Calculated properties

distrontium stannate [P2₁/c], +1.6% uniaxial deformation along [010]; r2SCAN; lattice constant a 6.112 angstrom; cell length b 7.602 angstrom; unit-cell parameter c 11.05 angstrom; density 5.103 g/cm3; average nearest-neighbor distance ⟨dNN⟩ 2.114 angstrom; minimum distance from O to its nearest neighbors 1.945 angstrom
delta-titanium(II) hydride [Fm3̄m]; r2SCAN; lattice constant a 4.409 angstrom; density 3.865 g/cm3; average nearest-neighbor distance ⟨dNN⟩ 1.909 angstrom; minimum distance from Ti to its nearest neighbors 1.909 angstrom; longest Ti bond length in the first coordination shell 1.909 angstrom [experiment: a = 4.44 Å (fcc), density 3.75 g/cm³ (fcc)]
NiAs-type MoN [P63/mmc]; r2SCAN; lattice constant a 2.853 angstrom; unit-cell parameter c 5.677 angstrom; density 9.126 g/cm3; average nearest-neighbor distance ⟨dNN⟩ 2.174 angstrom; minimum distance from N to its nearest neighbors 2.174 angstrom; longest N bond length in the first coordination shell 2.174 angstrom [experiment: MoN (hexagonal): density 9.2 g/cm³ (298 K)]
Sc2BC2 [I4/mmm], +0.75% biaxial strain in the (001) plane; PBEsol; lattice constant a 3.326 angstrom; unit-cell parameter c 10.60 angstrom; density 3.534 g/cm3; average nearest-neighbor distance ⟨dNN⟩ 1.773 angstrom; minimum distance from C to its nearest neighbors 1.483 angstrom; longest C bond length in the first coordination shell 1.483 angstrom [experiment: unstrained Sc2BC2 (I4/mmm): a = 3.326, c = 10.674 Å (diffraction)]
UO₂Br [Cmcm], +1.6% uniaxial deformation along [100]; rVV10; lattice constant a 4.236 angstrom; cell length b 20.10 angstrom; unit-cell parameter c 4.018 angstrom; density 6.794 g/cm3; average nearest-neighbor distance ⟨dNN⟩ 2.350 angstrom; minimum distance from Br to its nearest neighbors 2.980 angstrom [experiment: UO2Br (Cmcm): a = 4.106, b = 20.2, c = 3.98 Å (diffraction, on the paper's own axes)]
La6InGa [P-6m2], at 3 GPa; r2SCAN; lattice constant a 7.096 angstrom; unit-cell parameter c 5.394 angstrom; density 7.187 g/cm3; average nearest-neighbor distance ⟨dNN⟩ 3.255 angstrom; minimum distance from Ga to its nearest neighbors 3.272 angstrom; longest Ga bond length in the first coordination shell 3.551 angstrom
Ca₃SiO [Imma], (010) in-plane biaxial strain of -1.5%; r2SCAN; lattice constant a 6.551 angstrom; cell length b 9.470 angstrom; unit-cell parameter c 6.576 angstrom; density 2.676 g/cm3; average nearest-neighbor distance ⟨dNN⟩ 2.487 angstrom; minimum distance from Si to its nearest neighbors 3.076 angstrom [experiment: Ca3SiO (Imma): a = 6.67, b = 9.43, c = 6.67 Å (powder X-ray diffraction, on the paper's own axes)]
TaAlCo₃Cu [R3m]; PBEsol; lattice constant a 4.726 angstrom; unit-cell parameter c 11.31 angstrom; density 10.21 g/cm3; average nearest-neighbor distance ⟨dNN⟩ 2.448 angstrom
NbW3Se7Te [P3m1], -1.5% uniaxial strain along [1-100]; r²SCAN+D3(BJ); lattice constant a 3.322 angstrom; unit-cell parameter c 26.46 angstrom; density 8.618 g/cm3; average nearest-neighbor distance ⟨dNN⟩ 2.551 angstrom; minimum distance from Nb to its nearest neighbors 2.546 angstrom; longest Nb bond length in the first coordination shell 2.773 angstrom
NbWRu₂Ni₄Si₁₀ [C2]; r2SCAN; lattice constant a 5.572 angstrom; cell length b 16.58 angstrom; unit-cell parameter c 5.570 angstrom; density 6.419 g/cm3; average nearest-neighbor distance ⟨dNN⟩ 2.373 angstrom; lattice parameter β (conventional cell) 91.04 °
Sc2Al3SiGe [P1]; r2SCAN; lattice constant a 3.926 angstrom; cell length b 5.221 angstrom; unit-cell parameter c 6.427 angstrom; density 3.734 g/cm3; average nearest-neighbor distance ⟨dNN⟩ 2.575 angstrom
Cd₃HgZn₃S₇ [R3m]; HSE06; lattice constant a 4.014 angstrom; unit-cell parameter c 69.61 angstrom; density 4.914 g/cm3; average nearest-neighbor distance ⟨dNN⟩ 2.429 angstrom